Calculated properties

| Compound | Symmetry | System | Theory | Remark | Result | observed |
|---|---|---|---|---|---|---|
| Al2BiP | I-42d | Na at an interstitial site (Na_i) | the study of a defect (r²SCAN+rVV10, against HSE06's band edges) | - | defect formation energy (DFE) with E_F at the center of the band gap, under defect-favoring growth conditions 1.27 eV; interstitial E_f at E_F = E_g/2 (elemental chemical potential) 0.49 eV | - |
| Hf3Zr2Ge3 | Cmcm | - | r²SCAN | - | heat of formation -0.8 eV/atom | - |
| cristobalite-type boron phosphate | - | - | HSE06 | - | theoretical bandgap energy 9.5 eV | - |
| ordered Hf0.875Ti0.125O2 | P2 | - | r²SCAN | - | magnetic moment 0.0 μB/atom | - |
| CsTlF4 | Pbcm | - | r²SCAN | - | heat of formation -2.4 eV/atom | - |
| Li2BaSiS4 | I-42m | - | r²SCAN | - | magnetic moment 0.0 μB/atom | - |
| wurtzite cadmium telluride | P6_3mc | H at an interstitial site (H_i) | the study of a defect (r²SCAN, against HSE06's band edges) | - | defect formation energy (DFE) with E_F at the center of the band gap, under defect-favoring growth conditions 1.79 eV | - |
| Hg2Nb2O7 | Fd-3m | - | r²SCAN+rVV10 | - | cell volume per atom 13 Å^3/atom | - |
| C6O3N6 | P63/m | (20-21) surface | r²SCAN+rVV10 | - | specific surface energy 0.1 J/m^2 | - |
| TiFeCoAl | F-43m | (311) surface, no spin | r²SCAN | may be polar | specific surface energy 3.4 J/m^2 | - |
| Hf10In3Sb3(0001) slab | P-62m | - | r²SCAN | - | r²SCAN adsorption energy of H -1.65 eV | - |
| La11BiGa20O48(100) slab | F222 | - | r²SCAN | - | specific surface energy 1.2 J/m^2 | - |
| La3Mg3Ru2 | C2/m | - | r²SCAN+rVV10 | - | volumetric mass density 5.65 g/cm^3; E_compound − E_competing phases 49 meV/atom; E_coh 4.11 eV/atom; density of states at the Fermi level 0.80 per eV per atom | - |
| double perovskite NiMnSc2O6 | - | - | r²SCAN+U | - | compression modulus 201 GPa | - |
| Sr3Au4Al4(121) slab | Immm | - | r²SCAN | - | work function 3.2 eV | - |
| Nb2Se | P4/nmm | - | optB86b-vdW | - | magnetic moment 0.0 μB/atom | - |
| Mg6Cu16Si7 | Fm-3m | - | r²SCAN | - | cell volume per atom 13 Å^3/atom | volume 13.63 Å³/atom (diffraction) |
| SrAu2Se2 | I4_1/amd | - | r²SCAN | - | volumetric mass density 7.88 g/cm^3; E_coh 3.70 eV/atom | - |
| Mg3MoO6 | R3 | (0001) surface | r²SCAN+U | - | specific surface energy 1.0 J/m^2 | - |
| SrTeO4 (strontium tellurate) | Pbcn | - | G0W0 from r²SCAN | - | theoretical QP gap at the G0W0 level 5.45 eV | - |
| AlTa2O6 | Cmmm | - | HSE06 | - | theoretical minimum direct energy gap 1.17 eV | - |
| Mg15CrS16 | I4/mmm | - | r²SCANh | the magnetic order is undecided | maximum on-site magnetic moment 3.51 μ_B; magnetization 0.08 T; energy of the lowest non-ferromagnetic order relative to the ferromagnetic state -1 meV per magnetic atom | - |
| cubic cesium silver bismuth bromide(110) slab | - | - | r²SCAN+rVV10 | - | electron affinity E_ea calculated with a semilocal XC functional 4.29 eV; depth of the valence band maximum below the vacuum level in semilocal DFT 5.88 eV | Cs2AgBiBr6 (cubic double perovskite (elpasolite), Fm-3m): ionisation energy 6.22 eV (film, ultraviolet photoelectron spectroscopy) |
| Ca2SnO4 (calcium orthostannate) | Pbam | - | an optimally tuned hybrid with spin-orbit coupling | - | theoretical bandgap energy 5.3 eV | band gap 5.05 eV |